Calculated properties

r²SCAN+rVV10 gives the (10-10) surface plane of AlF3 (P6/mmm, No. 191) an ionization potential of 10.51 eV.
DFT (PBEsol) predicts that Cu3ErCa2 (Amm2, No. 38) has a crystallographic density Dx of 5.45 g cm⁻³ and a N(EF) of 0.64 per eV per atom.
r2SCAN meta-GGA predicts that pyrochlore Ca2Sb2O7 has a volume of 12.6 Å3/atom. When Ca2Sb2O7 (Fd-3m) is measured, the volume is 12.27 Å³/atom (diffraction).
the study of adsorption in BEEF-vdW (on RPBE's structures) predicts that the (0001) surface plane of InPt (P6/mmm, No. 191) has a BEEF-vdW ensemble spread in ΔE_ads(COOH) of 0.19 eV, a BEEF-vdW ensemble spread in ΔE_ads(HCOO) of 0.26 eV and a spread of the binding energy difference between adsorbed COOH and HCOO across the BEEF-vdW ensemble of 0.21 eV.